First-principles data

trimagnesium dinitride (space group P63/mmc) ((0001) plane strained biaxially by -2.25%) was studied in HSE12, where its V/N equals 12.0 Å3/atom.

Within DFT-LDA, Hf3TaP4 (space group P3m1) is found to have a V/N of 16.8 Å3/atom.

Cd4MgTe5 (space group R-3m) was studied in PET-OMAD-S (machine-learned potential), where its V/N equals 26.7 Å3/atom.

Within GFN1-xTB (tight binding), Al6P5As (space group P-4m2) is found to have a V/N of 21.5 Å3/atom.

Ti3CuAl2 (space group P4/mmm) was studied in GGA-PBEsol, where its V/N equals 15.1 Å3/atom.

Ta2InC (space group R3m) was studied in r²SCAN, where its V/N equals 15.5 Å3/atom.

Within GGA-PBEsol, Cd2STe (space group I-42d) is found to have a V/N of 29.0 Å3/atom.

Within r²SCAN, CdZn7S8 (space group P3m1) is found to have a V/N of 20.3 Å3/atom.

zirconium trisulphide (space group P21/m) ([010] axis strained uniaxially by -3%) was studied in HSE06+D3(BJ), where its V/N equals 19.4 Å3/atom.

Within GGA-PBEsol, Sr2AgZn (space group Amm2) is found to have a V/N of 30.2 Å3/atom.

MoWS6 (space group C2/m) was studied in DFT-LDA, where its V/N equals 18.1 Å3/atom.

HfFe5 (space group F-43m) (at 5 GPa) was studied in DFT-LDA, where its V/N equals 11.7 Å3/atom.

Mo4C3 (space group Cmmm) was studied in SCAN+rVV10, where its V/N equals 11.1 Å3/atom.

Within r²SCAN, Ta2GeC (space group P63/mmc) is found to have a V/N of 14.1 Å3/atom.

Within GGA-PBEsol, Al5P3BiSb (space group R3m) is found to have a V/N of 24.0 Å3/atom.

Within GGA-PBEsol, MgZn4Se4Te (space group Imm2) is found to have a V/N of 24.2 Å3/atom.

Within optPBE-vdW, AgHg2GaS4 (space group I-42m) is found to have a V/N of 24.9 Å3/atom.

Tl3In2Cl2Br3 (space group Cm) ((001) plane strained biaxially by -1.2%) was studied in DFT-LDA, where its V/N equals 31.7 Å3/atom.

Cu2MnSiSe4 (space group Fmm2) was studied in SevenNet-0 (machine-learned potential), where its V/N equals 22.1 Å3/atom.

Within PET-MAD-S 1.6+D3(BJ) (machine-learned potential), CdHg3Se4 (space group I-42m) is found to have a V/N of 29.0 Å3/atom.

B3 beryllium selenide was studied in DFT-LDA, where its V/N equals 16.5 Å3/atom.

LuTiN2 (space group R-3m) was studied in HSE03, where its V/N equals 11.1 Å3/atom.

Within WC, KAlPH (space group P63mc) is found to have a V/N of 20.0 Å3/atom.

CdHg3STe3 (space group Amm2) (+0.8% biaxial strain in the (001) plane) was studied in PET-OMAD-S (machine-learned potential), where its V/N equals 32.1 Å3/atom.

NiZnTe (space group P4/nmm) was studied in HISS, where its V/N equals 17.1 Å3/atom.

Ti4CrC4 (space group I4/m) was studied in PET-OMat-S (machine-learned potential), where its V/N equals 10.9 Å3/atom.

Zr2TaNbO8F2 (space group P2) ((001) plane strained biaxially by +1.5%) was studied in PET-OMAD-S (machine-learned potential), where its V/N equals 13.4 Å3/atom.

Within HSE, SrAg2Al3 (space group P6/mmm) is found to have a V/N of 20.4 Å3/atom.

Within HSE, calcium monoaluminate (space group P21/m) ((001) plane strained biaxially by +0.8%) is found to have a V/N of 10.4 Å3/atom. As measured, unstrained CaAl2O4 (P21/c) has a volume of 12.73 Å³/atom (diffraction).

Mo3Rh (space group P63/mmc) was studied in GGA-PBEsol, where its V/N equals 14.9 Å3/atom.

ScMo2Si2 (space group P4/mbm) was studied in HSE, where its V/N equals 15.1 Å3/atom.

ZnSe (space group Fm-3m) was studied in TPSS, where its V/N equals 18.7 Å3/atom. In the lab, ZnSe (F-43m) shows a volume of 22.55 Å³/atom (diffraction).